formula; space group; theory; remark; result; experimental value
Mo4Ta3; I4mm, tetragonal; rSCAN; -; DOS near E_F (about ±0.2 eV) 0.543 states/eV per atom; -
Cr3Si-type GeV3; -; DFT-PBEsol; -; computed VBM–CBM gap 0.00 eV; band gap 0 eV (a metal, no gap)
terbium oxide selenide; I4/mmm, tetragonal; DFT (LDA); -; net spin moment 2.40 μB per atom; -
UPb; P4/mmm; PET-OMat-S (machine-learned potential); "doubtful: it relaxed to a cell whose proportions differ from the given one's by over 8%; without LO-TO splitting"; maximum zone-center phonon frequency (no LO-TO splitting) 119 cm⁻¹; -